First-principles data

| crystal | symmetry | case | functional | remark | result | expt. |
|---|---|---|---|---|---|---|
| CaZnF4 | Cmmm | - | DFT-PBE | - | atomic volume 14.2 Å³ per atom | CaZnF4 (I41/a): volume = 13.00 Å³/atom (diffraction) |
| TaSe2 (tantalum(IV) selenide) | - | freestanding sheet | DFT-r2SCAN | - | lowest optical phonon frequency at Γ (imaginary shown as negative) 135.2 cm^-1 | - |
| B20 osmium monosilicide | - | - | PW91 | - | Hill shear modulus 81.29 GPa; Young's modulus (Voigt–Reuss–Hill average) 215.2 GPa; c11 247.7 GPa; c12 181.2 GPa; c44 145.5 GPa | - |
| B6AlSb7 | Cm | - | DFT-PBE | doubtful: the gap is so narrow that the bands may be inverted | hole eff. mass (directional harmonic avg.) 0.222 m₀ | - |
| Pb2Cs2Cl3Br3 | Pmmm, no. 47 | uniaxial [010] strain of +0.8% | HSE06@PBE | - | theoretical smallest direct gap 2.074 eV | unstrained CsPbBr1.5Cl1.5 (alloy, Pnma): band gap = 2.72 eV |
| Zn3Si2GeN6 | P31m, no. 157 | uniaxial [11-20] strain of +0.8% | DFT-PBE | - | unit-cell edge length a 5.403 angstrom; c 5.290 angstrom; crystal density 5.052 g/cm^3; mean distance to the closest neighbouring atom 1.813 angstrom; min. Ge–1NN distance 1.785 angstrom; longest Ge bond length in the first coordination shell 1.785 angstrom | - |
| TiMo2ZrSi4 | Pmm2, no. 25 | - | DFT-PBEsol | - | atomic volume 15.5 Å³ per atom | - |
| Al4CuPt | I422, no. 97 | - | DFT-r2SCAN | - | near-Fermi-level density of states (DOS, window half-width ≈ 0.2 eV) 0.371 states/eV per atom | - |
| NbLaBa2O6 | C2/m, no. 12 | - | SCAN | - | theoretical smallest direct gap 3.611 eV | - |
| Al2NiTa | I4/mmm, no. 139 | - | MACE-MPA-0 (machine-learned potential) | doubtful: it relaxed to a cell whose proportions differ from the given one's by over 8% | lowest optical phonon frequency at Γ (imaginary shown as negative) 111.6 cm^-1 | - |
| Ge3Si | P-6m2, no. 187 | - | DFT-r2SCAN | without LO-TO splitting | ω_max(Γ) 407 cm^-1 | - |
| ScGaO3 | P63/mmc | -1% uniaxial strain along [0001] | DFT-PBEsol | - | atomic volume 11.0 Å³ per atom | - |
| Al2Nb3Mo3C4 | P-3m1, no. 164 | uniaxial [11-20] strain of -1% | DFT-PBE | - | unit-cell edge length a 3.079 angstrom; c 18.97 angstrom; crystal density 7.174 g/cm^3; mean distance to the closest neighbouring atom 2.257 angstrom; min. Al–1NN distance 2.801 angstrom; longest Al bond length in the first coordination shell 3.079 angstrom | - |
| Zn5Se2Te3 | I-4m2, no. 119 | uniaxial [001] strain of +3% | DFT-PBE | - | atomic volume 27.3 Å³ per atom | - |
| In2GeSiO7 | Cm, no. 8 | -2.25% (001) biaxial strain | HSE06@PBE | - | theoretical band-gap energy 4.30 eV | - |
| HgCu2SiSe4 | I-4, no. 82 | at a pressure of 1 GPa | PET-OMat-S (machine-learned potential) | - | atomic volume 23.0 Å³ per atom | - |
| Na2O (sodium monoxide) | Pn-3m, no. 224 | lattice fixed to that of Ag2O | DFT-PBEsol | - | effective mass of electrons 0.23 m₀ | - |
| NbTaP2 | Imm2, no. 44 | - | PET-MAD-S 1.6+D3(BJ) (machine-learned potential) | - | B_0 173 GPa | - |
| Co (cobalt metal) | Fm-3m, no. 225 | at a pressure of 5 GPa | DFT-PBEsol | - | theoretical band-gap energy 0.00 eV | Co (A1, Fm-3m) at ambient pressure: band gap = 0 eV (metallic, no gap) |
| Mn6InSb | P-6m2 | no spin | DFT-PBE | - | atomic volume 13.4 Å³ per atom | - |
| WGeSiO6 | P2, no. 3 | +1% (001) biaxial strain | DFT-PBE | - | unit-cell edge length a 4.734 angstrom; unit-cell parameter b 6.518 angstrom; c 5.322 angstrom; crystal density 4.214 g/cm^3; mean distance to the closest neighbouring atom 1.708 angstrom; min. Si–1NN distance 1.638 angstrom | - |
| orthorhombic ruthenium diboride | - | uniaxial [001] strain of -1% | AM05 | - | near-Fermi-level density of states (DOS, window half-width ≈ 0.2 eV) 0.215 states/eV per atom | - |
| zinc-blende copper monochloride | - | initialized as B3 (zinc blende) | DFT-r2SCAN | - | theoretical band-gap energy 1.13 eV | band gap = 3.42 eV (single crystal, direct) |
| Rb2TeCl3Br3 | R3m, no. 160 | uniaxial [11-20] strain of +1.5% | HSE06@PBE | - | theoretical band-gap energy 2.87 eV | - |
| Ni2PdPtSi4 | Pm, no. 6 | - | DFT-PBE | - | near-Fermi-level density of states (DOS, window half-width ≈ 0.2 eV) 0.275 states/eV per atom | - |
| rock-salt boron nitride | - | - | optB88-vdW | - | ΔE (vs. P63/mmc phase) 1772 meV per atom | - |
| AlGa2Sb3 | P3m1, no. 156 | - | PBEsol+D3 | - | B_0 55 GPa | - |
| AlCuRu | I4mm, no. 107 | - | PET-OMAD-S (machine-learned potential) | - | Hill shear modulus 56.46 GPa; Young's modulus (Voigt–Reuss–Hill average) 153.6 GPa; c11 203.2 GPa; c12 174.6 GPa; c13 166.8 GPa; c33 225.8 GPa | - |
| W2TiHfN4O4 | Cm, no. 8 | - | PET-OMat-S (machine-learned potential) | - | atomic volume 13.6 Å³ per atom | - |
| PbC3 | P-4m2, no. 115 | lattice fixed to that of GeC3 | rev-vdW-DF2 | - | B_0 436 GPa | - |
| Ba3Ge2 | P4_32_12, no. 96 | - | DFT-PBEsol | - | c33 61.17 GPa; c44 21.58 GPa; isotropic Poisson ratio (VRH) 0.278; polycrystalline longitudinal sound velocity 3.126 km s⁻¹; v_t (polycrystal) 1.732 km s⁻¹; Debye temperature Θ_D from the average sound velocity 178.7 K | - |
| SrZrO3 | R3m | - | DFT-PBE | - | atomic volume 14.6 Å³ per atom | SrZrO3 (Pnma): volume = 13.79 Å³/atom (diffraction) |